Ti4C3N (#221); PET-MAD-S 1.6 (machine-learned potential) (remark: without LO-TO splitting); highest-frequency Γ mode without LO–TO splitting: 592 1/cm
Ca7La (#187), (0001)-plane biaxial strain: -2%; DFT-PBEsol; atomic volume: 38.4 Å³ per atom
tin(IV) sulfide (SnS2) (#137); r2SCAN+D3(BJ); lowest Γ-point phonon frequency excluding acoustic modes (imaginary reported as negative): 37.56 1/cm
Pt3Ag (Cmmm), -1.5% uniaxial strain along [001]; DFT-r2SCAN; mean density of states in a window of roughly ±0.2 eV centred on EF: 0.793 states/eV per atom
CdCoO3 (#123), at a pressure of 6 GPa; DFT-PBEsol; net magnetization: 0.47 μ_B/atom
tetragonal SRO (#140), [100] axis strained uniaxially by +2.4%; AM05; net magnetization: 0.31 μ_B/atom [lab value: unstrained SrRuO3 (Pnma): saturation moment per atom 0.32 μB]
diamond (carbon), [110] axis strained uniaxially by -0.5%; DFT-r2SCAN; atomic volume: 5.6 Å³ per atom [lab value: unstrained C (Fd-3m): volume 5.67 Å³/atom (diffraction)]
LaYAl2O6 (#123); SevenNet-0 (machine-learned potential); arithmetic mean of the Voigt and Reuss shear moduli: 108.0 GPa; aggregate Young's modulus Y (VRH): 273.2 GPa; elastic modulus C11: 324.9 GPa; elastic modulus C12: 130.3 GPa; elastic modulus C13: 125.3 GPa; elastic modulus C33: 328.8 GPa
As4P3Br3, sheet; DFT-PBEsol (remark: doubtful); ionization potential (IP): 5.42 eV
MnNbO4 (#65); DFT-PBE (remark: not the ground state); atomic volume: 11.7 Å³ per atom
SiGe (Pmma); DFT-PBEsol; atomic volume: 21.4 Å³ per atom
InScZnO4 (#160); r2SCAN+rVV10; conduction-band effective mass: 0.28 m_0
zincblende ferrous oxide, with the lattice vectors of ZnO; DFT (LDA); computed band-gap energy: 0.00 eV
Cd3Se2Te (#156), ordered P3m1 structure with 17% unlike-atom pairs; bond-order (force field); ΔE relative to the P3m1 ordered structure (33% unlike pairs): 0.026 meV per atom
CeO (Fm-3m); MACE-MPA-0 (machine-learned potential); arithmetic mean of the Voigt and Reuss shear moduli: 69.41 GPa; aggregate Young's modulus Y (VRH): 184.9 GPa; elastic modulus C11: 309.8 GPa; elastic modulus C12: 119.8 GPa; elastic modulus C44: 56.15 GPa; Hill-averaged Poisson ratio: 0.332
ordered Mg0.25Cd0.5Hg0.25Se (#25); DFT-PBE (remark: without LO-TO splitting); highest-frequency Γ mode without LO–TO splitting: 270 1/cm
rutile (titania); DFT-PBE; unit-cell parameter a: 4.646 angstrom; c-axis length: 2.965 angstrom; mass density: 4.144 g/cc; mean distance to the closest neighbouring atom: 1.959 angstrom; distance from oxygen to the closest atom in its first coordination shell: 1.959 angstrom; largest O–ligand distance in the first coordination shell: 2.005 angstrom [lab value: a = 4.594 Å (rutile), density 4.23 g/cm³ (rutile, from specific gravity)]
Ba3Hf3Al2N2 (#115); DFT-PBEsol; computed band-gap energy: 0.00 eV
Pb2Ti2P3Cl3 (#187), at a pressure of 1 GPa; DFT-PBE; unit-cell parameter a: 6.308 angstrom; c-axis length: 6.046 angstrom; mass density: 5.655 g/cc; mean distance to the closest neighbouring atom: 2.634 angstrom; distance from lead to the closest atom in its first coordination shell: 3.154 angstrom; largest Pb–ligand distance in the first coordination shell: 3.868 angstrom
wurtzite indium(III) arsenide (#186); DFT-PBEsol; mean distance to the closest neighbouring atom: 2.635 angstrom; unit-cell parameter a: 4.298 angstrom; c-axis length: 7.063 angstrom; avg. NN distance at the In site (4 neighbors): 2.638 angstrom [lab value: a = 4.274 Å (wurtzite)]
ZnNi3O4 (#166), (0001)-plane biaxial strain: -2%; vdW-DF; maximum spin magnetic moment on a single atom: 1.320 μ_B
KGaSnO4 (#173); DFT-PBEsol; conduction-band effective mass: 0.37 m_0
ordered Ge0.25Si0.75 (#11), at a pressure of 1.5 GPa; GW (G0W0 from PBE); computed minimum direct band gap: 0.747 eV
Ca2V12As4P3 (P-6); DFT-PBE; net magnetization: 0.00 μ_B/atom
H2PbRu2As2O10 (#12); LAK (remark: not the ground state; doubtful: it includes the strain energy of another functional's geometry); E_form: -1.35 eV/atom
ordered Sc0.6Al0.4N (#12), (100)-plane biaxial strain: -1.5%; DFT-r2SCAN; orientationally averaged effective hole mass (harmonic average): 0.430 m_0; strain energy: 7.764 meV per atom; direction-averaged in-plane stress σip (positive for tension): -7.945 GPa
ordered Hf0.5Ti0.5Si (#11); DFT-PBEsol; mean density of states in a window of roughly ±0.2 eV centred on EF: 0.282 states/eV per atom
HfSSe (#12); PBE+D3(BJ); E_form: -1.52 eV/atom
ordered NbSTe0.5Se0.5 (#160), (0001)-plane biaxial strain: -0.75%; PBE+D3(BJ); mean density of states in a window of roughly ±0.4 eV centred on EF: 0.766 states/eV per atom; direction-averaged in-plane stress σip (positive for tension): -1.617 GPa
AlBN2 (#160), (0001)-plane biaxial strain: +2%; DFT-r2SCAN; conduction-band effective mass: 0.42 m_0
ScGa3O6 (#8); DFT-PBEsol (remark: doubtful); orientationally averaged effective hole mass (harmonic average): 1.039 m_0
ordered Hf0.5Zr0.5O2 (#115), -1.5% [001] uniaxial strain, lateral dimensions fixed; B3LYP; computed minimum direct band gap: 6.226 eV